Computed values

## CuZr₆Te₂ [P31m, no. 157], chlorine-on-tellurium substitution (ClTe), 1/12 substitution
r2SCAN results
energy of substitution: 1.48 eV

## Hg₈CdMgS₈Se₂ [C2, no. 5]
PBEsol results
computed band gap: 0.00 eV

## GaScMg [P6₃/mmc, no. 194]
MACE-MPA-0 (machine-learned potential) results
ΔE_f: -0.39 eV/atom

## germanium(IV) nitride (Ge₃N₄) [I4₁/amd, no. 141]
HSE06 results
computed largest E_g near the Fermi energy: 3.452 eV
computed E_gap (HOMO-LUMO): 3.452 eV

## TaHf₄N₄ [I4/m, no. 87], (001)-oriented surface, 9.1 Å thick
HSE06 results
electron work function: 2.96 eV

## double perovskite WCoBa₂O₆
r2SCAN results
density of electronic states g(E) within roughly 0.4 eV on either side of the Fermi level: 0.333 states/eV per atom
degree of spin polarisation around E_F: -99.96 %
maximum site-projected spin moment: 2.692 Bohr magnetons
experiment: ordered moment = 2 μB (cubic double perovskite, rock-salt ordered, powder, for Co, 2 K, neutron diffraction)

## Pt₈LaCa₃ [P3m1, no. 156]
HSE06 results
density of electronic states g(E) within roughly 0.4 eV on either side of the Fermi level: 0.417 states/eV per atom

## AlInS₃ [Cmc2₁, no. 36], freestanding sheet, 1-layer slab
HSE06+D3 results
ionization potential (IP): 7.58 eV